{"compound": "W4MoN5", "space_group": "Cm, #8", "system": "at 12 gigapascals", "method": "revPBE", "atomic volume [Å³/atom]": 10.1}
{"compound": "TaOTe", "space_group": "Pmn21", "method": "DFT-PBE", "atomic volume [Å³/atom]": 18.4}
{"compound": "stannic sulfide", "space_group": "Fd-3m, #227", "method": "PET-OMAD-S+D3(BJ) (machine-learned potential)", "longitudinal sound velocity v_l (polycrystalline) [km s⁻¹]": 4.303, "isotropic aggregate V_S [km s⁻¹]": 2.549, "θ_D from elastic constants [K]": 301.3}
{"compound": "SnGe9", "space_group": "R3m, #160", "method": "DFT-r2SCAN", "theoretical energy gap [eV]": 0.00, "lab value": "Ge0.9Sn0.1 (alloy, Fd-3m): smallest direct gap 0.53 eV (film, 59 nm, 82 K, photovoltage spectroscopy)"}
{"compound": "Sr2Hg4CdSn", "space_group": "R-3m", "method": "PET-OMAD-S (machine-learned potential)", "atomic volume [Å³/atom]": 25.4}
{"compound": "CuSnO2", "space_group": "P4/nmm, #129", "method": "PBE+D3(BJ)", "atomic volume [Å³/atom]": 14.4}
{"compound": "hcp Tc", "space_group": "P63/mmc", "method": "DFT-PBE", "remark": "doubtful", "average Fermi velocity [10⁵ m/s]": 4.968}
{"compound": "alabandite (manganous sulfide)", "method": "DFT-PBE", "remark": "not the ground state", "ρ [g/cc]": 4.390, "mean nearest-neighbour (NN) spacing [Å]": 2.543, "lattice parameter along the a axis [Å]": 5.087, "⟨d⟩ from the Mn site to its 6 NNs [Å]": 2.543, "lab value": "density 3.99 g/cm³ (cubic, theoretical density), a = 5.214 Å (halite type)"}
{"compound": "tungsten dinitride", "space_group": "Fd-3m, #227", "method": "DFT-PBE", "lattice parameter along the a axis [Å]": 8.575, "ρ [g/cc]": 4.463, "mean nearest-neighbour (NN) spacing [Å]": 1.857, "min. W–1NN distance [Å]": 1.857, "longest W–X distance (X = first-shell neighbor) [Å]": 1.857, "lab value": "WN2 (hexagonal): density 7700 kg/m³"}
{"compound": "SrPbCl4", "space_group": "R-3m", "method": "HSE06@PBE", "theoretical minimum vertical band gap [eV]": 5.237}
{"compound": "SiGe", "space_group": "R-3m, #166", "system": "(11-20) plane strained biaxially by -1.5%", "method": "GW (G0W0 from PBE)", "theoretical energy gap [eV]": 0.80, "lab value": "Si0.5Ge0.5 (alloy, amorphous): optical gap 1.45 eV (film, hydrogenated a-Si,Ge:H, about 50 at.% Ge, glow discharge, Tauc plot)"}
{"compound": "ditantalum pentoxide", "space_group": "Pmm2, #25", "system": "(001) plane strained biaxially by +2.4%", "method": "DFT-PBEsol", "longest O–X distance (X = first-shell neighbor) [Å]": 2.097, "strain perpendicular to the (001) plane [%]": -1.343}
{"compound": "KFeTi2O6", "space_group": "P4/mmm, #123", "method": "PET-OMat-S (machine-learned potential)", "atomic volume [Å³/atom]": 11.8}
{"compound": "AlB3P4", "space_group": "Pmm2, #25", "method": "PBE+D3", "atomic volume [Å³/atom]": 18.0}
{"compound": "GaAl3As4", "space_group": "Cm, #8", "system": "shear strain of +3% between the [001] and [010] directions", "method": "GLLB-SC", "theoretical minimum vertical band gap [eV]": 1.706, "lab value": "unstrained Ga0.25Al0.75As (alloy, F-43m): smallest direct gap 2.42 eV (300 K, Schottky barrier photoresponse)"}
{"compound": "SnSi3Ge4", "space_group": "Amm2, #38", "system": "shear strain of +1.2% between the [100] and [001] directions", "method": "DFT (LDA)", "theoretical energy gap [eV]": 0.00}
{"compound": "CdZnO2", "space_group": "R3m, #160", "method": "DFT-PBEsol", "remark": "without LO-TO splitting", "highest phonon wavenumber at q = 0 (without LO–TO splitting) [cm-1]": 559}
{"compound": "Ge3Si8C", "space_group": "Cm, #8", "system": "uniaxial [100] strain of -4.5%", "method": "DFT-r2SCAN", "longest C–X distance (X = first-shell neighbor) [Å]": 2.128, "strain averaged over the two transverse directions [%]": 1.127}
{"compound": "AgYO2", "space_group": "P63/mmc, #194", "system": "(11-20) plane strained biaxially by -0.5%", "method": "DFT-PBEsol", "static dielectric constant": 10.5}
{"compound": "Cu2ZnZrS4", "space_group": "I-4", "method": "DFT-PBE", "lowest q = 0 optical phonon frequency ν_opt (minus sign if imaginary) [cm-1]": 68.57}
{"compound": "Hf4RuN5", "space_group": "I4/mmm, #139", "method": "PET-MAD-S 1.6 (machine-learned potential)", "ΔH_f [eV per atom]": -1.47}
{"compound": "V3Sn", "space_group": "P63/mmc, #194", "system": "constrained to the Mn3Sn lattice", "method": "DFT-PBE", "N(E) within ~0.2 eV of E_F [states/eV per atom]": 1.273}
{"compound": "bismuth thiobromide", "system": "freestanding sheet, under an in-plane biaxial strain of -1.5%", "method": "DFT-PBEsol", "CBM effective mass [m₀]": 0.15}
{"compound": "PdAuGe2", "space_group": "Pmn21, #31", "method": "PET-OMAD-S (machine-learned potential)", "G_H [GPa]": 33.17, "Young's modulus E in the Hill approximation [GPa]": 91.15}
{"compound": "La4N2O3", "space_group": "Pnnm", "method": "r2SCAN+D3(BJ)-ATM", "atomic volume [Å³/atom]": 17.4}
{"compound": "Cu3VSeS3", "space_group": "R3m, #160", "system": "(0001) plane strained biaxially by +1.5%", "method": "DFT-r2SCAN", "strain perpendicular to the (0001) plane [%]": -1.204}
{"compound": "Ga2PAs", "space_group": "R-3m, #166", "method": "DFT-PBEsol", "in-plane ρλ product [10⁻¹⁶ Ω m²]": 8.294, "bulk resistivity × MFP, c direction [10⁻¹⁶ Ω m²]": 8.493}
{"compound": "molybdenum sulfoselenide", "space_group": "P-3m1, #164", "system": "(0001) plane strained biaxially by +1.6%, remaining dimensions unchanged", "method": "r2SCAN+D3(BJ)", "mean nearest-neighbour (NN) spacing [Å]": 2.477, "min. S–1NN distance [Å]": 2.430, "longest S–X distance (X = first-shell neighbor) [Å]": 2.430}
{"compound": "AuO2F6", "space_group": "P-1", "system": "-2% uniaxial strain along [100]", "method": "r2SCAN+D3(BJ)", "longest Au–X distance (X = first-shell neighbor) [Å]": 1.921, "strain averaged over the two transverse directions [%]": 0.633}
{"compound": "FePtNi2", "space_group": "Pmm2, #25", "system": "uniaxial [100] strain of +1.5%", "method": "DFT-PBEsol", "longest Fe–X distance (X = first-shell neighbor) [Å]": 2.654, "strain averaged over the two transverse directions [%]": -0.528}
{"compound": "WO3", "space_group": "P4/nmm", "method": "DFT-PBEsol", "remark": "doubtful", "mean nearest-neighbour (NN) spacing [Å]": 1.837}
{"compound": "ZnSnO2", "space_group": "Imma, #74", "method": "MACE-MPA-0+D3(BJ) (machine-learned potential)", "ΔH_f [eV per atom]": -1.32}